DFT results

We ran HISS on chrysene (C18H12) (under 1.5 GPa) and found that its calculated smallest valence-to-conduction band gap at the same k-point is 3.333 eV and its hole effective mass (harmonic mean over directions) is 1.538 m0. Experiment gives C18H12 (C2/c) at ambient pressure an optical gap of 3.3 eV (20 K, transmission EELS). When ordered Hg0.75Cd0.25S0.5Se0.5 (space group Cmm2) is calculated with revM11, the calculated smallest valence-to-conduction band gap at the same k-point is 4.647 eV. We ran r2SCAN on HfGeSeTe3 (space group Cmc21) and found that its calculated smallest valence-to-conduction band gap at the same k-point is 0.799 eV. We ran PBE0 on Cu2CdIn2Se5 (space group Cm) ((001) biaxial strain, ε = +1.6%) and found that its calculated smallest valence-to-conduction band gap at the same k-point is 1.196 eV. When ordered Hg0.4Mg0.6S0.2Se0.8 (space group R3m) (under uniaxial strain of +2.4% in the [0001] direction) is calculated with HSE06, the calculated smallest valence-to-conduction band gap at the same k-point is 1.009 eV, the strain energy is 2.955 meV atom⁻¹ and the longitudinal stress in uniaxial tension (+) or compression (−) is 1.594 GPa. When α-strontium metasilicate (space group C2/c) (under uniaxial strain of +1.2% in the [010] direction) is calculated with B3PW91, the calculated smallest valence-to-conduction band gap at the same k-point is 6.803 eV. We ran HSE06 on ordered TaPtAl0.5In0.5 (space group P-4m2) and found that its calculated smallest valence-to-conduction band gap at the same k-point is 1.358 eV, its Voigt–Reuss–Hill shear modulus is 85.84 GPa, its E_Hill is 223.2 GPa, its elastic stiffness c11 is 309.2 GPa, its elastic stiffness c12 is 108.1 GPa and its elastic stiffness c13 is 140.2 GPa. When Sr2PtNiO6 (space group R-3) ((11-20) biaxial strain, ε = -1%) is calculated with HSE06, the calculated smallest valence-to-conduction band gap at the same k-point is 0.897 eV. When SrCaSc4O8 (space group Amm2) is calculated with M06-SX, the calculated smallest valence-to-conduction band gap at the same k-point is 5.101 eV. We ran DD-RSH-CAM on ordered Ta1.5Nb0.5O5 (space group P1) (under uniaxial strain of -1.5% in the [100] direction) and found that its calculated smallest valence-to-conduction band gap at the same k-point is 5.333 eV. We ran GW (G₀W₀@HSE06) on ordered CuInTe1.5S0.5 (space group C2) (under uniaxial strain of +2.4% in the [001] direction) and found that its calculated smallest valence-to-conduction band gap at the same k-point is 0.937 eV. We ran HSEsol on Pb3ZnSe4 (space group P-43m) and found that its calculated smallest valence-to-conduction band gap at the same k-point is 1.518 eV and its optical transition energy (median) is 4.377 eV. When delafossite YCuO2 (space group R-3m) ((10-10) biaxial strain, ε = -1.2%) is calculated with GW (G₀W₀@PBE), the calculated smallest valence-to-conduction band gap at the same k-point is 3.819 eV. We ran PBEsol on ordered YSc0.5Al0.5N2 (space group Pmm2) and found that its calculated smallest valence-to-conduction band gap at the same k-point is 0.303 eV. When CaPbSeO6 (space group P312) is calculated with PBEsol, the calculated smallest valence-to-conduction band gap at the same k-point is 1.681 eV. When SeBr3 (space group Cm) is calculated with sX-LDA, the calculated smallest valence-to-conduction band gap at the same k-point is 1.988 eV. We ran HSE06 on Mg3BN3 (magnesium boronitride) (space group P4/mmm) (under uniaxial strain of +1.5% in the [001] direction) and found that its calculated smallest valence-to-conduction band gap at the same k-point is 1.714 eV, its strain energy is 1.932 meV atom⁻¹ and its longitudinal stress in uniaxial tension (+) or compression (−) is 4.012 GPa. When Al3GaBP5 (space group Cm) (under uniaxial strain of -2% in the [001] direction) is calculated with LDA, the calculated smallest valence-to-conduction band gap at the same k-point is 0.916 eV. We ran PBE0 on ordered HgGe0.5Si0.5P2 (space group I-4) and found that its calculated smallest valence-to-conduction band gap at the same k-point is 2.091 eV. When Na4CdAs2 (space group R-3m) ((0001) biaxial strain, ε = -1.2%) is calculated with DD-RSH-CAM, the calculated smallest valence-to-conduction band gap at the same k-point is 1.539 eV. When InGa3As3Sb (space group P3m1) is calculated with r²SCAN0 (remark: doubtful), the calculated smallest valence-to-conduction band gap at the same k-point is 0.822 eV. We ran PBEsol on tetragonal barium tungsten oxide (relaxed from C2/c) (remark: doubtful: a label or description may not fit the structure that was computed) and found that its calculated smallest valence-to-conduction band gap at the same k-point is 4.652 eV. We ran GW (G₀W₀@HSE06) on GeSi5 (space group C222) (+3% biaxial strain in (001), no Poisson relaxation) and found that its calculated smallest valence-to-conduction band gap at the same k-point is 1.101 eV. When Bi4As2Se3 (space group P-3m1) (-1.5% uniaxial strain along [1-100]) is calculated with r²SCANh, the calculated smallest valence-to-conduction band gap at the same k-point is 0.936 eV.